DFT results

## Zn$_{4}$VPN$_{6}$ in Cm
DFT (PBEsol) results
incompressibility: 179 GPa

## Tl$_{2}$SnPbBr$_{6}$ in R3
DFT (PBEsol) results
incompressibility: 21 GPa

## HfNbN2 in Pmm2
DFT (PBEsol) results
incompressibility: 291 GPa

## ordered Sr$_{0.75}$Ca$_{0.25}$Se$_{2}$ in P2
hybrid DFT (HSE06) results
computed smallest direct gap: 1.473 eV

## SrIn$_{2}$I$_{4}$ in C2/m
DFT (r2SCAN) results
mean atomic volume: 44.4 Å³/atom

## A15 V$_{3}$Si
r2SCAN-L results
mean atomic volume: 12.9 Å³/atom
experiment: volume 13.24 Å³/atom (diffraction)

## rhombohedral NaRhF6 in R-3, under biaxial strain of -1.6% in the (0001) plane
AM05 results
magnetic moment: 0.25 μB per atom

## Sn$_{2}$PtSSe$_{5}$ in P3m1
rVV10 results
remark: without LO-TO splitting
highest-frequency Γ mode without LO–TO splitting: 276 cm^-1

## La4AsPI4 in C2/m, on the lattice of La4AsPBr4
r2SCAN+D3(BJ) results
⟨d$_{NN}$⟩: 3.034 angstrom
avg. NN distance at the I site (3 neighbors): 3.199 angstrom

## PtAl$_{5}$ in P$\bar{3}$m1
hybrid DFT (HSE06) results
remark: doubtful: it includes the strain energy of another functional's geometry
heat of formation: -0.32 eV per atom

## BeZn3O4 in I-42m, at 7.5 GPa
DFT (r2SCAN) results
softest optical mode frequency at q = 0 (negative if unstable): 139.7 cm^-1

## RhPdO$_{2}$ in R$\bar{3}$m, uniaxial [11$\bar{2}$0] strain of -3%
OFR2 results
mean density of states in a window of roughly ±0.2 eV centred on E$_{F}$: 0.158 states/eV per atom
Fermi velocity averaged over the Fermi surface: 5.522 10⁵ m/s
E$_{strain}$: 4.818 meV per atom
stress along the uniaxial loading direction (positive for tension): -4.397 GPa

## Na$_{2}$SrPbBr$_{6}$ in R3, keeping the Na$_{2}$SrPbCl$_{6}$ lattice
hybrid DFT (HSE06) results
computed smallest direct gap: 4.684 eV

## VSb$_{2}$ in I4/mcm, (110) biaxial strain, ε$_{∥}$ = -3%, ε$_{⊥}$ = 0
DFT (r2SCAN) results
⟨d$_{NN}$⟩: 2.763 angstrom
minimum distance from V to its nearest neighbors: 2.705 angstrom
longest V bond length in the first coordination shell: 2.814 angstrom

## BaPd4O8 in R-3m, on the lattice of BaNi4O8
PBEsol+DMFT results
remark: doubtful: differences from other cells or methods may come from unequal k-meshes, smearings or other settings
largest lasting magnetic moment of any d shell in the paramagnetic regime: 0.445 μ_B
maximum instantaneous local moment of a d shell: 1.149 μ_B

## Pt$_{2}$CoAl$_{3}$ in P4/mmm
hybrid DFT (HSE06) results
heat of formation: -0.87 eV per atom

## BeZn3S3Se in R3m
DFT (PBEsol) results
total (electronic + ionic) dielectric constant: 8.9

## Sn5S2Te3 in Cm
DFT (LDA) results
heat of formation: -0.32 eV per atom

## Pb$_{3}$SnS$_{4}$ in C2/m, biaxially strained by -0.75% in the (001) plane
hybrid DFT (HSE06) results
remark: doubtful
computed band gap E$_{g}$: 0.46 eV

## La2Ru4ZnSn3 in P-4m2
DFT (r2SCAN) results
mean density of states in a window of roughly ±0.2 eV centred on E$_{F}$: 0.439 states/eV per atom

## FeCuAl in P4/nmm
SevenNet-0 (machine-learned potential) results
remark: without LO-TO splitting
highest-frequency Γ mode without LO–TO splitting: 334 cm^-1

## HgP2 in Pna21
optB88-vdW results
heat of formation: -0.10 eV per atom

## TlScF$_{6}$ in R$\bar{3}$, uniaxial [0001] strain of +2.4%
HSE06+BSE results
exciton binding energy (lowest direct state): 1.831 eV
first bright exciton energy E$_{X}$: 4.477 eV
index of refraction n at a wavelength of 589 nm accounting for electron-hole attraction: 1.691

## ordered Mg$_{0.8}$Zn$_{0.2}$O in R$\bar{3}$m
MACE-MPA-0 (machine-learned potential) results
mean atomic volume: 9.8 Å³/atom